Within r2SCAN, a (101) slab of tetragonal AgAu (space group P4/mmm) (7.0 Å film) is found to have a density of states within about 0.2 eV of the Fermi level of 0.252 states/eV per atom.
Within PBE, a (001) slab of cubic SnOS (space group P213) (11.5 Å film) is found to have an electron affinity of 5.14 eV.
IrPd2Ni3Si3 (space group Amm2) was studied in r2SCAN, where its density equals 9.872 g/cm³, its mean distance to the nearest neighbour equals 2.323 Å, its lattice constant a equals 3.578 Å, its lattice constant b equals 10.10 Å, its lattice constant c equals 6.198 Å and its mean distance from Pd to its 11 nearest neighbours equals 2.663 Å.
RhCoNiAl3 (space group Immm) was studied in r2SCAN, where its density of states within about 0.4 eV of the Fermi level equals 0.329 states/eV per atom, its spin polarisation near the Fermi level equals 16.59 % and its largest spin moment on one atom equals 1.089 μB.
The (10-10) surface of cinnabar-type HgSe (space group P3121) (9.8 Å film) was studied in HSE06@PBE, where its computed smallest direct gap equals 1.969 eV. As measured, bulk HgSe (F-43m) has a band gap of 0.0 eV (zero-gap material).
Within r2SCAN, Pt2Mo-type VNi2 (space group Immm) is found to have a lattice constant a of 2.503 Å, a lattice constant b of 3.531 Å and a lattice constant c of 7.537 Å. Experiment gives it a = 2.559, b = 3.549, c = 7.641 Å (diffraction, on the paper's own axes).
A 2D form of monoclinic NbMoReS6 (space group Cm) (1 layer) was studied in r²SCAN+D3(BJ), where its hole mass (harmonic mean over directions) equals 3.014 m_e.
A (010) slab of orthorhombic CeLaAl2Si2 (space group Imm2) (4.3 Å film) was studied in PBE, where its work function equals 3.07 eV.
A (100) slab of orthorhombic TiMoSi2 (space group Pmn21) (3.9 Å film) was studied in r2SCAN, where its work function equals 4.41 eV.
Within PBEsol, Sn2PbSeTe2 (space group P3m1) is found to have a formation energy of -0.36 eV per atom.
The (110) surface of Sc2Ta2GaAs (space group F222) (6.8 Å film) was studied in r²SCAN+D3(BJ), where its work function equals 3.56 eV.
A 2D form of monoclinic aluminum chloride (space group C2/m) (2 layers) was studied in PET-OMat-S+D3(BJ) (machine-learned potential), where its cleavage energy equals 0.19 J/m².
Sn incorporated on the Ga sublattice (site 3 of 3) in trigonal ordered In0.25Ga0.75N (space group P3m1) (1 in 12) was studied in MACE-MPA-0 (machine-learned potential), where its substitution energy equals 1.53 eV.
Within LDA, a 2D form of monoclinic TiSnS2Se2 (space group C2/m) (2 layers) is found to have a cleavage energy of 0.21 J/m².
Neutral antisite Mo on the Ti sublattice in hexagonal TiMoS4 (space group P-6m2) (24-atom cell) was studied in r²SCAN+rVV10, where its density of states within about 0.4 eV of the Fermi level equals 0.314 states/eV per atom.
C incorporated on the N sublattice (site 3 of 5) in rhombohedral YSc2In2N5 (space group R3m) (6.67% C) was studied in PBE, where its computed widest gap near the Fermi level equals 0.986 eV and its computed gap between filled and empty levels equals 0.000 eV.
Within PBEsol, a 2D form of Hf6Te5SeS6 is found to have an energy of mixing from HfSeS and HfTeS as such sheets of 0.707 meV/atom.
A neutral vacancy on the W sublattice (next to 5 Mo and 3 W) in monoclinic ordered W0.375Mo0.625 (space group C2/m) (32-atom cell) was studied in PBEsol, where its mean outward shift of the defect site's first shell of neighbours equals -0.017 Å and its largest shift of a host atom equals 0.036 Å.
Within PBEsol, a (10-10) slab of trigonal CrFeSb2 (space group P-3m1) (13.6 Å film) is found to have a work function of 4.59 eV.
Within LDA, a (010) slab of orthorhombic In2GaP2As (space group Imm2) (12.3 Å film) (remark: doubtful: it includes the strain energy of another functional's geometry) is found to have a surface energy of 0.80 J/m².
tetragonal tin diselenide (space group I-42d) was studied in HSE06@PBE, where its computed band gap equals 2.08 eV. As measured, SnSe2 (P-3m1) has a band gap of 1.0 eV.
A (001) slab of orthorhombic hafnium oxide (space group Pbca) (5.1 Å film) was studied in PBEsol, where its electron affinity equals 4.18 eV. In experiments on HfO2 (phase not stated), the electron affinity is 2.5 eV.
A neutral vacancy on the W sublattice in orthorhombic WMo2Si6 (space group C222) (36-atom cell) was studied in r2SCAN, where its mean outward shift of the defect site's first shell of neighbours equals -0.074 Å and its largest shift of a host atom equals 0.121 Å.
trigonal lanthanum yttrium oxide (space group P-3m1) was studied in MACE-MPA-0 (machine-learned potential), where its volume equals 15.2 Å³ per atom.
A (11-20) slab of wurtzite aluminum arsenide (space group P63mc) (8.1 Å film) was studied in HSE06, where its computed smallest direct gap equals 2.416 eV. When bulk AlAs (F-43m) is measured, the smallest direct gap is 3.0 eV (298 K).
Within r2SCAN, Bi incorporated on the Sn sublattice in trigonal SnSi5 (space group P3m1) (1 in 4) is found to have a lattice constant a of 3.989 Å, a lattice constant c of 9.761 Å, a mean distance from the doped site to its 4 nearest neighbours of 2.644 Å and a change in volume per atom of 0.428 %.
Within PBEsol, a neutral Se-on-Te antisite (site 1 of 6) in Te11Se (space group P1) (36-atom cell, Te-rich) (remark: doubtful) is found to have a formation energy of -0.13 eV.
A sheet of ZrSnS4 was studied in MS2, where its electron affinity equals 6.24 eV.
Within PBEsol, orthorhombic Ru2TaNbO8 (space group Immm) is found to have a density of 7.557 g/cm³, a mean distance to the nearest neighbour of 1.996 Å, a lattice constant a of 6.207 Å, a lattice constant b of 6.486 Å, a lattice constant c of 6.593 Å and a mean distance from Nb to its 6 nearest neighbours of 2.009 Å.
A 2D form of CdCl2-type magnesium chloride (3 layers) was studied in PBE+D3(BJ), where its mean distance to the nearest neighbour equals 2.501 Å and its height between the outermost atoms equals 14.48 Å.
Within r2SCAN, a (110) slab of orthorhombic IrCo2Ni (space group Pmmm) (6.3 Å film) (remark: not the ground state; doubtful: it includes the strain energy of another functional's geometry) is found to have a surface energy of 2.07 J/m².
monoclinic PtSSe (space group C2/m) was studied in rev-vdW-DF2 (remark: doubtful), where its density of states within about 0.2 eV of the Fermi level equals 0.128 states/eV per atom.